Simulation summary

Ce2Pd9Sb3 in Cmcm by r²SCAN → volume 18.8 A^3/atom [measured: volume 18.48 Å³/atom (diffraction)]
intermetallic MnFe3Al4 in P4/mmm, neutral V_Mn center, Mn-rich conditions by r²SCAN → defect formation enthalpy ΔH_f 1.66 eV
Ag2ZnSiS4 in Pc by r²SCAN → mass per unit volume 4.36 g/cm^3, signed distance to the hull of all other phases (positive above) -16 meV/atom, crystal binding energy relative to isolated atoms 3.56 eV atom⁻¹ [measured: density 4.366 g/cm³ (monoclinic, calculated from X-ray cell)]
Zr4CuGe in P4/mcc by r²SCAN → mass per unit volume 7.05 g/cm^3, signed distance to the hull of all other phases (positive above) 42 meV/atom, crystal binding energy relative to isolated atoms 5.51 eV atom⁻¹, electronic density of states at the Fermi level N(E_F) 1.09 per eV per atom
scheelite-type sodium dysprosium tungstate in I-4 by r²SCAN → volume 12.6 A^3/atom
SrNb8O14 in Pbam by HSE06 → volume 12.2 A^3/atom [measured: volume 12.34 Å³/atom (diffraction)]
fluorite-type radium fluoride, (3 3 1) surface plane by r²SCAN → specific surface energy 0.41 J/m2
Au3Ga(NO2)4(NO3)16 in P-1, (1 0 0) surface plane by r2SCAN+rVV10 → specific surface energy 0.22 J/m2
calcium cobalt chloride Ca2Co2Cl in P6_3/mmc by r²SCAN (remark: the magnetic order is undecided) → largest site-resolved magnetic moment 1.58 Bohr magnetons, magnetization 0.00 T, absolute spin polarisation at the Fermi level 0.00 %, magnetic energy difference ΔE = E_other − E_FM (lowest-energy other order) 0.0 meV per magnetic atom
AgBiS2 (silver bismuth sulfide) in R-3m by HSE06 → calculated energy gap 1.09 eV [measured: AgBiS2 (alloy, Fm-3m): band gap 0.98 eV (295 K, UV-Vis-NIR absorption)]
hafnium titanium nitride Hf3TiN4 in R-3m, dilute Rh solute by r²SCAN → Rh solution enthalpy 1.83 eV, solution enthalpy ΔH_sol of Rh at the solid solubility limit 2.34 eV, lattice volume change per dissolved rhodium atom 3.2 Å^3
silver beryllium tin telluride Ag2BeSnTe4 in I-4 by r²SCAN → net spin moment 0.00 μ_B/atom
intermetallic MnGaSn in I4/mmm by r²SCAN → mass per unit volume 7.13 g/cm^3, signed distance to the hull of all other phases (positive above) 77 meV/atom, crystal binding energy relative to isolated atoms 3.19 eV atom⁻¹, electronic density of states at the Fermi level N(E_F) 0.45 per eV per atom
Ca2V2O7 (calcium pyrovanadate) in C2/m by HSE06 → calculated energy gap 4.91 eV [measured: Ca2V2O7 (P-1): band gap 2.67 eV (powder, UV-visible absorption edge)]
ilmenite cadmium metastannate by DD-RSH-CAM with spin-orbit coupling → calculated energy gap 3.91 eV [measured: band gap 3.07 eV (ilmenite)]
cesium calcium fluoride Cs4Ca3F10 in I4/mmm by r²SCAN → mass per unit volume 4.18 g/cm^3, signed distance to the hull of all other phases (positive above) 0 meV/atom, crystal binding energy relative to isolated atoms 4.68 eV atom⁻¹
intermetallic Hf2Nb2Rh in I4/mmm, dilute Sr solute by PBEsol → enthalpy of solution of Sr substituting for Hf 2.76 eV, enthalpy of solution of Sr substituting for Hf at the solubility limit 2.76 eV, Sr_Hf defect relaxation volume ΔV_rel 9.6 Å^3
scandium selenide Sc5Se6 in C2/m by r²SCAN → E_form -1.92 eV atom⁻¹
Ni15Zn4Al in P4/mmm by r²SCAN → compression modulus 195 GPa
calcium bismuth scandium selenide CaBiScSe4 in P2/m by r2SCAN+rVV10 → E_form -1.48 eV atom⁻¹
intermetallic IrAl2 in Pnma by r²SCAN → net spin moment 0.00 μ_B/atom
rock-salt zinc oxide by r2SCAN+rVV10 → volume 9.6 A^3/atom [measured: ZnO (P63mc): volume 11.80 Å³/atom (diffraction)]
Ba2SiTe4 in P21/m, (11-2) surface by r²SCAN → specific surface energy 0.29 J/m2
intermetallic Ni2Ga in P6_3/mmc, (21-31) surface plane, nonmagnetic calculation by r²SCAN → specific surface energy 1.98 J/m2